First-principles data

HSE06@PBE gives Al2TaNbO8 [Cm] a theoretical smallest direct gap of 5.941 eV.
revPBE+D3(BJ) gives Cu2InAlO4 [P-6m2] (under 6 GPa) a theoretical smallest direct gap of 1.164 eV.
PBE0@PBE predicts that Mo4S5SeTe2 [Cm] (-0.75% biaxial strain in the (100) plane) has a theoretical smallest direct gap of 2.013 eV.
HSE06@PBE gives Ge3Si3N8 [Pm] (ε_biax = +1.5% in the (001) plane) a theoretical smallest direct gap of 4.720 eV.
LDA predicts that B4N3P [Imm2] has a theoretical smallest direct gap of 1.004 eV.
HSE06@PBE gives CaPbAl4Te8 [P422] a theoretical smallest direct gap of 2.183 eV.
r2SCAN+rVV10 predicts that 2H-tungsten disulfide [P63/mmc] has a theoretical smallest direct gap of 1.890 eV. Experiment gives WS2 (P63/mmc) a smallest direct gap of 2.0 eV (300 K, A exciton transition energy, exciton binding not added).
PBE+D3(BJ) predicts that In3AlN4 [R3m] (-3% biaxial strain in the (10-10) plane) has a theoretical smallest direct gap of 0.177 eV.
PBE0@PBE predicts that Cd3Ga2SnO8 [Cm] (ε_biax = +2% in the (100) plane) has a theoretical smallest direct gap of 2.549 eV.
B3LYP gives PbZn4Se5 [R3m] a theoretical smallest direct gap of 2.191 eV.
PBE gives cubic cesium lead bromide (+5.4% [110]/[001] shear strain) a theoretical smallest direct gap of 1.641 eV.
PBE+D3(BJ) predicts that InTe (indium monotelluride) [R3m] has a theoretical smallest direct gap of 0.205 eV. When InTe (I4/mcm) is measured, the band gap is 0.22 eV (polycrystal, optical absorption).
PBE0 gives CuPt-ordered InGaAs2 [R3m] a theoretical smallest direct gap of 1.094 eV. When Ga0.5In0.5As (alloy, F-43m) is measured, the band gap is 0.75 eV.
PBE0@PBE predicts that CaBe2CS [P3m1] (+1.2% biaxial strain in the (0001) plane) has a theoretical smallest direct gap of 4.041 eV.
PBEsol gives InAlO3 [P63/mmc] a theoretical smallest direct gap of 2.598 eV.
r2SCAN gives TiSi5N8 [I-4] a theoretical smallest direct gap of 3.112 eV.
B3PW91 predicts that AlSb (aluminum antimonide) (ε_biax = -1.5% in the (001) plane) has a theoretical smallest direct gap of 2.986 eV. Measurements on unstrained AlSb (F-43m) find a smallest direct gap of 2.3 eV.
r2SCAN predicts that In2PAs [P3m1] has a theoretical smallest direct gap of 0.326 eV.
HSE06 gives SnO2 [P42/nmc] a theoretical smallest direct gap of 2.564 eV. In the lab, SnO2 (rutile, P42/mnm) shows a band gap of 3.5 eV.
PBE+D3(BJ) predicts that hexagonal cadmium telluride (under 1 GPa) has a theoretical smallest direct gap of 0.850 eV. Experimentally, CdTe (P63mc) has a band gap of 1.47 eV (film, UV-Vis absorption).
HSE06@PBE gives WMoO6 [P4/mmm] (under 6 GPa) a theoretical smallest direct gap of 1.821 eV.
HSE06@PBE gives cadmium thiogallate (CdGa2S4) a theoretical smallest direct gap of 3.050 eV. Measurements on it find a smallest direct gap of 3.25 eV (thiogallate, 300 K, forbidden transition, optical).
r2SCAN gives baddeleyite-type TaNO a theoretical smallest direct gap of 2.560 eV. Experimentally, it has a smallest direct gap of 2.67 eV (powder, optical).
PBEsol predicts that macedonite (PTO) (ε_[110] = -0.8%, uniaxial) has a theoretical smallest direct gap of 2.340 eV.